Calculated properties

Within PBEsol, SrCaIrGaO6 [Cm] is found to have a max. atomic spin moment m_s of 0.895 μ_B.
Within SCAN, sodium lithium scandium sulfide (NaLiSc2S4) [P3m1, no. 156] (under 4 GPa) is found to have a computed bandgap of 1.8 eV.
Within HSE06+D3(BJ), C28H14Cl2N4 [P-1, no. 2] (+0.75% (001) biaxial strain) (remark: doubtful: the k-mesh, or the interpolation on it, may be too coarse) is found to have a computed lowest direct bandgap of 0.251 eV.
Within HSE06, lithium nickel nitride (Li4NiN2) [Immm, no. 71] (remark: not the ground state) is found to have a heat of formation of -0.4 eV per atom.
Ag3SSe3Ta [R3m, no. 160] (+2% (11-20) biaxial strain) was studied in r2SCAN, where its effective mass of electrons equals 0.50 m_0.
Within HSE06, trizinc divanadate (Zn3V2O8) [R-3m, no. 166] is found to have a computed lowest direct bandgap of 4.643 eV. In experiments on Zn3V2O8 (Cmce), the band gap is 2.96 eV (powder, UV-vis absorption edge with integrating sphere).
calcium bismuth oxide (CaBi2O4) [Fd-3m, no. 227] was studied in HSE06, where its computed bandgap equals 2.7 eV.
Within MACE-MPA-0 (machine-learned potential), Cu2In2SnSb [R3m] is found to have a Voigt–Reuss–Hill shear modulus of 13.36 GPa, a Young's modulus (Voigt–Reuss–Hill average) of 37.06 GPa, an elastic stiffness c11 of 72.24 GPa, an elastic stiffness c12 of 43.80 GPa, an elastic stiffness c13 of 48.45 GPa and an elastic stiffness c33 of 66.93 GPa.
Within HSE06, Al4In2PSb5 [Cm, no. 8] (-2.4% (001) biaxial strain) is found to have a V/N of 29 A^3/atom.
magnesium metaphosphate (MgP2O6) [P-31m, no. 162] (lattice parameters set to MgAs2O6 values) was studied in vdW-DF2, where its Voigt–Reuss–Hill shear modulus equals 56.78 GPa, its Young's modulus (Voigt–Reuss–Hill average) equals 133.2 GPa, its elastic stiffness c11 equals 199.5 GPa, its elastic stiffness c12 equals 59.86 GPa and its elastic stiffness c13 equals -3.02 GPa.
Within r2SCAN+D3(BJ), Nb2Re2S7Te [Pm, no. 6] is found to have a compression modulus of 54 GPa.
Within MVS, Pt4NiCu3 [P4/mmm] (+3% uniaxial strain along [100]) is found to have a net spin moment of 0.2 μB/atom.